Calculated properties

According to revTPSS, anti-Th3P4-type La<sub>4</sub>Sb<sub>3</sub> (remark: doubtful) has an electronic density of states near the Fermi level (within about 0.4 eV) of 0.928 states/eV per atom.
At the GGA-PBE level, MnInAl (Fmmm) (-2.4% biaxial strain in the (010) plane) shows an electronic density of states near the Fermi level (within about 0.2 eV) of 0.610 states/eV per atom, a degree of spin polarisation around E<sub>F</sub> of -9.12 % and a largest atomic spin magnetic moment of 2.132 μ_B.
At the GGA-PBEsol level, perovskite-type YRh3B (Pm-3m) (+1.5% biaxial strain in the (110) plane) shows an electronic density of states near the Fermi level (within about 0.2 eV) of 0.697 states/eV per atom, a total energy per atom referenced to zero strain of 6.662 meV per atom and a mean in-plane stress σ<sub>∥</sub> (positive = tensile) of 4.932 GPa.
According to rigid-ion Morse (force field), Mg3ZnO4 (Pmmm) has a mean atomic volume of 9.4 Å^3/atom.
According to CHGNet 0.3.0 (machine-learned potential), Ni<sub>4</sub>B<sub>3</sub> (C2/c) (+2% biaxial strain parallel to (100)) has a total energy per atom referenced to zero strain of 2.180 meV per atom and a mean in-plane stress σ<sub>∥</sub> (positive = tensile) of 2.119 GPa.
At the PET-MAD-S 1.6 (machine-learned potential) level, Nb<sub>3</sub>ZrN<sub>4</sub> (C2/m) shows a Hill shear modulus of 103.9 GPa, a Young's modulus E in the Hill approximation of 272.8 GPa, a ν (Hill average) of 0.313, a longitudinal wave speed c<sub>L</sub> in a polycrystal of 6.949 km s⁻¹, an isotropic aggregate V<sub>S</sub> of 3.626 km s⁻¹ and a Debye temperature from elastic constants of 540.0 K.
At the GGA-PBE level, SnPb<sub>2</sub>SiGe<sub>4</sub> (Amm2) (-1.5% biaxial strain parallel to (010)) shows a total energy per atom referenced to zero strain of 3.822 meV per atom and a mean in-plane stress σ<sub>∥</sub> (positive = tensile) of -1.417 GPa.
At the LDA level, WMoN<sub>2</sub> (Pmc2<sub>1</sub>) shows an electronic density of states near the Fermi level (within about 0.2 eV) of 0.415 states/eV per atom.
At the HSE06@PBE level, TaNbO<sub>5</sub> (Pmc2<sub>1</sub>) (-3% uniaxial deformation along [100]) shows a calculated smallest direct gap of 3.817 eV.
At the HSE06 level, WSeS (P-6m2) shows a calculated E<sub>gap</sub> of 1.10 eV. In experiments on WSeS (P3m1), the optical gap is 1.84 eV (film, 1 layer, photoluminescence band centre).
According to r²SCAN, ScCu2InO4 (C2/m) (-0.75% uniaxial strain along [001]) has a calculated smallest direct gap of 1.587 eV.
According to LDA, PbSnO<sub>3</sub> (P4mm) has a lowest zone-centre optic mode frequency (negative when imaginary) of -63.57 cm⁻¹, an average high-frequency dielectric constant of 5.844, a long-wavelength refractive index n<sub>∞</sub> averaged over polarisation directions of 2.417 and a birefringence n<sub>∥</sub> − n<sub>⊥</sub> relative to the optic axis of -0.083.
At the GGA-PBE level, Sc<sub>2</sub>InBi<sub>3</sub> (P-6m2) shows a mean atomic volume of 29.7 Å^3/atom.
At the PBE+D3(BJ)+U level, LaCeBr<sub>6</sub> (P-6) (+2% uniaxial deformation along [11-20]) shows a net spin moment of 0.12 μB per atom.
According to r²SCAN, PbAl<sub>2</sub>TiO<sub>6</sub> (P4/mmm) has a mean atomic volume of 10.0 Å^3/atom.
At the GGA-PBE level, Ga3AlN2As2 (Cm) (remark: doubtful: it includes the strain energy of another functional's geometry) shows an enthalpy of formation of -0.27 eV/atom.
According to PBE+D3(BJ), trigonal Te (P3121) (-0.75% biaxial strain in the (0001) plane) has a lowest zone-centre optic mode frequency (negative when imaginary) of 81.58 cm⁻¹.
At the r²SCAN level, HfTi<sub>3</sub>N<sub>4</sub> (C2/m) (-3% biaxial strain parallel to (100)) shows a lattice constant a of 10.30 Å, a b lattice parameter of 2.965 Å, a lattice parameter c of 5.151 Å, a ρ<sub>calc</sub> of 8.089 g/cm^3, a mean nearest-neighbour distance of 2.096 Å and a minimum first-shell coordination distance d<sub>min</sub> of N of 2.071 Å.
According to GGA-PBEsol, Ga5InN6 (P3m1) has a calculated smallest direct gap of 0.669 eV.
At the GGA-PBE level, EuAl<sub>4</sub> (I4/mmm) shows a net spin moment of 1.39 μB per atom. In experiments on EuAl4 (I4/mmm), the saturation moment per atom is 1.4 μB (tetragonal BaAl4-type, single crystal, 1.8 K, magnetisation isotherms up to 7 T).
According to LDA, TiNbN<sub>2</sub> (C2/m) (+0.8% uniaxial deformation along [100]) has a lattice constant a of 15.77 Å, a b lattice parameter of 3.006 Å, a lattice parameter c of 5.234 Å, a ρ<sub>calc</sub> of 7.180 g/cm^3, a mean nearest-neighbour distance of 2.120 Å and a minimum first-shell coordination distance d<sub>min</sub> of Ti of 2.087 Å.
At the PW91 level, CoNi4Si10 (Immm) (+2% uniaxial strain along [001]) shows a mean atomic volume of 13.5 Å^3/atom.
According to PBE+D3(BJ), Ga<sub>2</sub>TeSe (P-6m2) (-0.8% uniaxial deformation along [1-100]) has a total energy per atom referenced to zero strain of 0.492 meV per atom and a uniaxial stress (+ tensile, − compressive) of -0.599 GPa.
At the r²SCAN level, FeOF (Pmn2<sub>1</sub>) (-1.2% biaxial strain parallel to (001)) shows a mean atomic volume of 10.8 Å^3/atom.
At the PET-OMat-S (machine-learned potential) level, LiIrIn<sub>2</sub> (Fm-3m) shows a Hill shear modulus of 35.45 GPa, a Young's modulus E in the Hill approximation of 94.97 GPa, a second-order elastic constant C<sub>11</sub> of 117.3 GPa, a second-order elastic constant C<sub>12</sub> of 89.24 GPa, a second-order elastic constant C<sub>44</sub> of 64.75 GPa and a ν (Hill average) of 0.339.
At the PET-OMat-S (machine-learned potential) level, stishovite (SiO<sub>2</sub>) (P4<sub>2</sub>/mnm) shows a total energy with respect to the P3221 structure of 185.9 meV per atom.
At the r²SCAN level, antiperovskite Ti<sub>3</sub>InN (+0.75% uniaxial deformation along [110]) shows a total energy per atom referenced to zero strain of -1.630 meV per atom and a uniaxial stress (+ tensile, − compressive) of -0.222 GPa.
At the MACE-MPA-0 (machine-learned potential) level, MnVSi<sub>2</sub> (P2<sub>1</sub>) shows a Hill shear modulus of 77.21 GPa and a Young's modulus E in the Hill approximation of 196.0 GPa.
At the MACE-MPA-0 (machine-learned potential) level, SnSiO<sub>4</sub> (Ima2) shows a mean atomic volume of 24.0 Å^3/atom.
According to GGA-PBE, TiNbCN (P4/mmm) has a lattice constant a of 3.102 Å, a lattice parameter c of 4.368 Å, a ρ<sub>calc</sub> of 6.588 g/cm^3 and a mean nearest-neighbour distance of 2.184 Å.
At the LDA level, WNbS<sub>2</sub>Se<sub>2</sub> (P3m1) shows an electronic density of states near the Fermi level (within about 0.2 eV) of 0.490 states/eV per atom.
According to PBE0@PBE, GeO2 (C2221) has a calculated smallest direct gap of 6.268 eV. In the lab, GeO2 (rutile, P42/mnm) shows a band gap of 4.68 eV.